Simulation summary

## SrBaGe2O6 (P4/mmm, #123)
PBEsol results
theoretical band gap: 0.00 eV

## double perovskite cesium sodium scandium chloride (Fm-3m, #225)
PET-OMat-S+D3(BJ) (machine-learned potential) results
shear modulus (VRH average): 13.72 GPa
Young's modulus (Voigt–Reuss–Hill average): 34.33 GPa
c11: 44.44 GPa
c12: 12.31 GPa
c44: 12.34 GPa
Poisson's ratio (Hill): 0.251

## Pr2CN2O2 (P-3m1, #164), +0.75% uniaxial strain along [11-20]
PBEsol results
lattice parameter a: 3.854 Å
cell length c: 8.202 Å
density: 5.542 g/cc
⟨d_NN⟩: 1.851 Å
shortest Pr nearest-neighbour distance: 2.312 Å
maximum first-shell Pr–neighbour separation r_max: 2.319 Å
measured: unstrained Pr2CN2O2 (P-3m1): a = 3.914, c = 8.332 Å (powder X-ray diffraction)

## SnSi5 (P31m)
PBE results
shear modulus (VRH average): 51.34 GPa
Young's modulus (Voigt–Reuss–Hill average): 125.6 GPa
c11: 151.9 GPa
c12: 41.93 GPa
c13: 29.09 GPa

## SnGe3Se2Te2 (Pm, #6), -0.5% biaxial strain in the (001) plane
HSE06@PBE results
theoretical minimum direct energy gap: 0.923 eV

## Heusler LiAg2Sn (Fm-3m)
PBEsol results
density: 8.064 g/cc
⟨d_NN⟩: 2.837 Å
lattice parameter a: 6.551 Å
mean bond length between the Ag site and its 8 nearest neighbours: 2.837 Å
measured: a = 6.592 Å (X-ray diffraction)

## half-Heusler FeNiSb
r2SCAN results
remark: not the ground state
heat of formation: -0.03 eV/atom

## Zn2SSe (P3m1, #156)
PBEsol results
lattice parameter a: 3.881 Å
cell length c: 6.379 Å
density: 4.825 g/cc
⟨d_NN⟩: 2.352 Å

## BiTaS2 (R-3m)
PET-OMAD-S (machine-learned potential) results
heat of formation: -0.15 eV/atom

## zinc-blende GaN (F-43m)
optB86b-vdW results
remark: without LO-TO splitting
ω_max(Γ): 530 cm^-1
measured: highest zone-centre phonon = 552 cm⁻¹

## galena (PbS) (Fm-3m), -1.5% uniaxial strain along [001]
LDA results
strain energy: 2.964 meV atom⁻¹
σ (uniaxial, tension positive): -2.509 GPa

## alabandite (manganous sulfide), at 6 GPa
HSEsol results
remark: not the ground state; doubtful
magnetic moment: 2.48 μ_B/atom

## FeRu (Cmmm, #65)
SevenNet-l3i5 (machine-learned potential) results
bulk modulus B_0: 293 GPa

## PbZrBa2O6 (P4/mmm, #123)
r2SCAN results
heat of formation: -2.75 eV/atom

## PtMnTe2 (P-3m1, #164)
SCAN results
DOS within ~0.4 eV of E_F: 0.532 states/eV per atom
max. atomic spin moment m_s: 4.023 μ_B

## SnGeSi2O8 (Imm2, #44), +1.5% uniaxial strain along [010]
AM05 results
directional harmonic mean hole mass ⟨1/m_h*⟩⁻¹: 1.385 m_0
strain energy: 2.331 meV atom⁻¹
σ (uniaxial, tension positive): 5.689 GPa

## CdZn2O3 (Imm2), +0.75% biaxial strain in the (001) plane
HSE06@PBE results
theoretical minimum direct energy gap: 1.726 eV

## Ga2BiLaO6 (P4/mmm, #123), at 9 GPa
mBJ results
remark: doubtful
electron effective mass m*: 0.75 m_0

## NiPtCo2 (Cmmm, #65)
PBEsol results
DOS within ~0.2 eV of E_F: 1.099 states/eV per atom
mean Fermi velocity ⟨v_F⟩: 3.203 10⁵ m/s
spin polarization ratio near the Fermi energy: -67.48 %
max. atomic spin moment m_s: 1.714 μ_B

## WLa2S6 (R-3, #148)
rSCAN results
remark: doubtful: it includes the strain energy of another functional's geometry
heat of formation: -1.49 eV/atom

## Al2InScN4 (Aem2, #39)
TPSS results
electron effective mass m*: 0.28 m_0

## PdAg2O2 (Immm, #71), at 2 GPa
r2SCAN results
remark: without LO-TO splitting
ω_max(Γ): 478 cm^-1

## ZnAc2Ge (Fm-3m, #225), on the lattice of Ac2ZnSn
PBEsol results
DOS within ~0.2 eV of E_F: 0.971 states/eV per atom
mean Fermi velocity ⟨v_F⟩: 3.631 10⁵ m/s
shear modulus (VRH average): 17.43 GPa
Young's modulus (Voigt–Reuss–Hill average): 44.89 GPa
c11: 55.54 GPa
c12: 24.97 GPa

## AsScSeTe2 (R3m, #160)
LDA results
heat of formation: -0.77 eV/atom